DFT results

We ran SCAN on Nb5Pd (P4/mmm) (remark: doubtful: it includes the strain energy of another functional's geometry) and found that its energy of formation is -0.09 eV/atom.
We ran r2SCAN-L on tetragonal ZnY3N (P4/mmm) and found that its density of states within about 0.4 eV of the Fermi level is 0.855 states/eV per atom.
When triclinic AlLaTeSe (P1) (2/2 superlattice) is calculated with PET-OMAD-S (machine-learned potential), the energy of formation is -1.16 eV/atom.
When trigonal NiMnPdCo (P3m1) (3/3 superlattice) is calculated with r2SCAN, the net moment is 1.69 μB/atom.
When orthorhombic Ga4InAlAu2La2 (Pmm2) (1/1 superlattice) is calculated with r2SCAN, the mean distance from Al to its 4 nearest neighbours is 2.616 Å.
When monoclinic CaSrGe2N2 (P21/m) (2/2 superlattice) is calculated with HSE06, the density of states within about 0.4 eV of the Fermi level is 0.157 states/eV per atom.
We ran HSE06 on SnZnSSe (P3m1) and found that its calculated band gap is 1.47 eV.
When tetragonal Cu3SrSi (P4/nmm) is calculated with r2SCAN, the density is 5.800 g/cm³, the mean distance to the nearest neighbour is 2.548 Å, the lattice constant a is 6.041 Å, the lattice constant c is 4.806 Å and the mean distance from Sr to its 16 nearest neighbours is 3.232 Å.
We ran RPA@r2SCAN on cubic AlPd3 (Pm-3m) and found that its energy of formation is -0.63 eV/atom.
When monoclinic RhNiCs2S4 (P2/m) (3/3 superlattice) is calculated with r2SCAN, the mean distance from Rh to its 6 nearest neighbours is 2.420 Å and the mean distance from Ni to its 6 nearest neighbours is 2.420 Å.
When tetragonal AlPdNi (P4/mbm) (1/1 superlattice) is calculated with vdW-DF-C09, the density of states within about 0.4 eV of the Fermi level is 0.551 states/eV per atom.
We ran MACE-MPA-0 (machine-learned potential) on Nb2Pd3Pt3 (Pmmm) (1 + 1 superlattice) and found that its volume is 15.9 Å³/atom.
We ran MACE-MPA-0 (machine-learned potential) on monoclinic Pb2Ag4Se3S3 (Cm) (1/1 superlattice) and found that its elastic Debye temperature is 124.5 K.
When cubic Co4NbTi (F-43m) (1/1 superlattice) is calculated with PBEsol+SOC, the net moment is 0.23 μB/atom.
When orthorhombic PdCoB2 (Pmc21) (1/1 superlattice) is calculated with HSE06, the calculated band gap is 0.00 eV.
When cubic AlCoRhMn (F-43m) is calculated with r2SCAN, the net moment is 1.08 μB/atom.
When a sheet of InGaSe2 is calculated with r2SCAN+D3(BJ), the calculated band gap is 2.02 eV.
We ran RPA@r2SCAN on tetragonal CdTi2 (I4/mmm) and found that its energy of formation is -0.09 eV/atom.
We ran PBEsol on SrCaMgH6 (P-3m1) (2 + 2 superlattice) (remark: doubtful) and found that its mean electron mass is 0.41 m_e.
We ran LDA on monoclinic Ba2CPNIBr (Cm) (1/1 superlattice) and found that its volume is 30.4 Å³/atom.
When a two-dimensional structure of Co2AsTe2 (180°-twisted bilayer, Te-on-Co stacking) is calculated with OFR2, the work function is 4.60 eV.
We ran LDA on CuAgC4N6 (Amm2) (2 + 2 superlattice) and found that its calculated band gap is 2.53 eV.
When LuBiO4 (C2/c) is calculated with HSE06, the energy of formation is -1.98 eV/atom.
When hexagonal Ni3RuFeCa (P6/mmm) (1/1 superlattice) is calculated with r2SCAN, the density is 7.023 g/cm³, the mean distance to the nearest neighbour is 2.508 Å, the lattice constant a is 5.088 Å, the lattice constant c is 7.870 Å, the mean distance from Fe to its 6 nearest neighbours is 2.400 Å and the mean distance from Ru to its 6 nearest neighbours is 2.511 Å.
When a sheet of Ni2SnTe2 (two layers, parallel, Te over Te) is calculated with PBEsol+DMFT, the largest lasting moment of a d shell in the paramagnet is 0.051 μB, the largest instantaneous moment of a d shell is 0.975 μB and the mass enhancement of the quasiparticles is 1.171.
When hexagonal CoCrGe (P63/mmc) is calculated with PBEsol, the lattice constant a is 4.046 Å, the lattice constant c is 4.999 Å, the density is 8.601 g/cm³, the mean distance to the nearest neighbour is 2.391 Å and the mean distance from Ge to its 11 nearest neighbours is 2.537 Å. In the lab, it shows a = 4.092, c = 5.145 Å (300 K, diffraction).
When orthorhombic Pt2NiCo (Pmmm) (4/4 superlattice) is calculated with PBEsol+DMFT, the largest lasting moment of a d shell in the paramagnet is 1.231 μB, the largest instantaneous moment of a d shell is 1.788 μB and the mass enhancement of the quasiparticles is 2.293.
We ran PBEsol on Mn2Co2Pt2AlGa (P-4m2) (1 + 1 superlattice) and found that its density is 11.45 g/cm³, its mean distance to the nearest neighbour is 2.557 Å, its lattice constant a is 4.184 Å, its lattice constant c is 5.918 Å, its mean distance from Al to its 8 nearest neighbours is 2.557 Å and its mean distance from Ga to its 8 nearest neighbours is 2.567 Å.
We ran PBEsol on Ba2MoWO8 (I-4) (1 + 1 superlattice) (remark: doubtful) and found that its hole mass (harmonic mean over directions) is 3.001 m_e.
We ran HSE06 on HfPdNiZn (F-43m) and found that its calculated band gap is 0.00 eV.
We ran LDA on tetragonal CoSmGe (P4/nmm) and found that its net moment is 1.99 μB/atom.
We ran PBEsol+DMFT on tetragonal Mn4NbTaHf2 (P4/mmm) (1/1 superlattice) and found that its largest lasting moment of a d shell in the paramagnet is 0.352 μB, its largest instantaneous moment of a d shell is 1.900 μB and its mass enhancement of the quasiparticles is 1.370.